At the HSE06 level, NaGa<sub>6</sub>Al<sub>2</sub>TaN<sub>10</sub> in R3m shows a calculated minimum direct band gap of 0.70 eV.

At the r2SCAN+rVV10 level, ordered ZnSnSb<sub>0.5</sub>P<sub>1.5</sub> in C2 shows a calculated minimum direct band gap of 0.66 eV.

At the r2SCAN+rVV10 level, LaI2F in I4/m shows a calculated minimum direct band gap of 2.58 eV.

At the HSE06 level, Li7AsO2 in Fd-3m shows a calculated minimum direct band gap of 3.33 eV.

According to HSE06, Bi<sub>4</sub>AuMo<sub>2</sub>ReO<sub>16</sub> in P2 has a calculated minimum direct band gap of 0.39 eV.

At the HSE06 level, Ca<sub>4</sub>GeSeS<sub>4</sub> in C2/m shows a calculated minimum direct band gap of 0.92 eV.

According to HSE06, Bi<sub>2</sub>O<sub>2</sub>S (bismuth oxysulphide) in I4/mmm has a calculated minimum direct band gap of 2.36 eV.

According to HSE06, Na<sub>3</sub>CaCuMo<sub>3</sub>O<sub>12</sub> in Ia-3 has a calculated minimum direct band gap of 2.70 eV and a calculated E<sub>g</sub>^SOC of 2.67 eV.

According to HSE06, Ge<sub>5</sub>O<sub>8</sub> in P2<sub>1</sub>/c has a calculated minimum direct band gap of 3.41 eV.

According to HSE06, Ni2Mo3O8 in P63mc has a calculated minimum direct band gap of 2.77 eV and a calculated E<sub>g</sub>^SOC of 2.73 eV. In the lab, it shows a band gap of 1.7 eV (polar hexagonal A2Mo3O8 (kamiokite type), single crystal, optical transmittance).

According to HSE06, AgSbSe in Pnma has a calculated minimum direct band gap of 0.63 eV.

At the HSE06 level, KLa<sub>2</sub>AuO<sub>4</sub> in P-3m1 shows a calculated minimum direct band gap of 4.08 eV and a calculated E<sub>g</sub>^SOC of 3.72 eV.

According to r2SCAN, zinc-blende copper monoiodide has a calculated minimum direct band gap of 1.67 eV. Experimentally, CuI (F-43m) has a band gap of 2.95 eV (298 K).

At the r2SCAN+rVV10 level, KTlGa<sub>2</sub>S<sub>4</sub> in C2/c shows a calculated minimum direct band gap of 2.74 eV.

According to r2SCANh, La<sub>2</sub>TeO<sub>6</sub> (lanthanum orthotellurate) in P321 has a calculated minimum direct band gap of 4.59 eV, a calculated E<sub>g</sub>^SOC of 4.59 eV, a crystallographic density D<sub>x</sub> of 5.99 g/cm³ and a formation energy with respect to competing phases of 29 meV per atom. As measured, La2TeO6 (P212121) has an optical gap of 4.3 eV (roughly, at an unstated temperature, from a diffuse-reflectance Tauc plot, on a powder).

According to HSE06, ordered LaGa<sub>0.5</sub>Al<sub>0.5</sub>O<sub>3</sub> in R-3 has a calculated minimum direct band gap of 5.96 eV, a crystallographic density D<sub>x</sub> of 6.92 g/cm³ and a formation energy with respect to competing phases of 12 meV per atom.

At the HSE06 level, Ba<sub>2</sub>Cu<sub>2</sub>HfTe<sub>5</sub> in C2/m shows a calculated minimum direct band gap of 0.50 eV and a calculated E<sub>g</sub>^SOC of 0.05 eV.

At the HSE06 level, Y<sub>3</sub>Bi<sub>5</sub>O<sub>8</sub>I<sub>8</sub> in Cmm2 shows a calculated minimum direct band gap of 3.11 eV.

According to HSE06, Cu<sub>2</sub>Al<sub>4</sub>S<sub>7</sub> in C2 has a calculated minimum direct band gap of 3.25 eV, a crystallographic density D<sub>x</sub> of 2.96 g/cm³ and a formation energy with respect to competing phases of 5 meV per atom.

According to HSE06, TbLu3Br6 in P2/m (remark: 4f levels left out) has a calculated minimum direct band gap of 1.24 eV.

At the HSE06 level, SrZnAs2 in P21/m shows a calculated minimum direct band gap of 0.58 eV and a calculated E<sub>g</sub>^SOC of 0.46 eV.

According to HSE06, TlTmHfSe<sub>4</sub> in P-1 (remark: 4f levels left out) has a calculated minimum direct band gap of 1.61 eV.

At the HSE06 level, RbTaMoSeS3 in Pmm2 shows a calculated minimum direct band gap of 1.30 eV and a calculated E<sub>g</sub>^SOC of 1.17 eV.

At the HSE06 level, Bi<sub>2</sub>O<sub>3</sub> (bismuth sesquioxide) in Pccn shows a calculated minimum direct band gap of 3.19 eV, a calculated E<sub>g</sub>^SOC of 3.11 eV, a crystallographic density D<sub>x</sub> of 8.06 g/cm³ and a formation energy with respect to competing phases of -47 meV per atom. In the lab, Bi2O3 (phase not stated) shows a band gap of 2.8 eV (n-type electrode). In the lab, Bi2O3 (α (bismite), P21/c) shows a density of 9.371 g/cm³ (X-ray). In the lab, Bi2O3 (β, tetragonal, P-421c) shows a band gap of 2.58 eV.

At the r2SCAN level, Mg<sub>2</sub>FeMoN<sub>4</sub> in Pc shows a calculated minimum direct band gap of 0.48 eV.

At the HSE06 level, HgGeF<sub>6</sub> in R-3 shows a calculated minimum direct band gap of 4.98 eV.

According to HSE06, Bi<sub>2</sub>NiO<sub>4</sub> in P4/ncc has a calculated minimum direct band gap of 2.61 eV.

At the HSE06 level, Ba<sub>2</sub>Sr<sub>2</sub>Be<sub>2</sub>(CN<sub>2</sub>)<sub>3</sub>N<sub>2</sub> in P4/mbm shows a calculated minimum direct band gap of 3.47 eV and a calculated E<sub>g</sub>^SOC of 3.42 eV.

According to HSE06, Ga4Sn3O12 in C2/m has a calculated minimum direct band gap of 3.62 eV, a calculated E<sub>g</sub>^SOC of 3.62 eV, a crystallographic density D<sub>x</sub> of 6.16 g/cm³ and a formation energy with respect to competing phases of 9 meV per atom.

According to r2SCAN+rVV10, LaTeF in P4/nmm has a calculated minimum direct band gap of 1.02 eV.

According to HSE06, BeGa<sub>2</sub>SiN<sub>4</sub> in I-4 has a calculated minimum direct band gap of 4.70 eV and a calculated E<sub>g</sub>^SOC of 4.69 eV.

At the HSE06 level, CaGa<sub>2</sub>As<sub>2</sub> in R-3m shows a calculated minimum direct band gap of 0.51 eV and a calculated E<sub>g</sub>^SOC of 0.40 eV.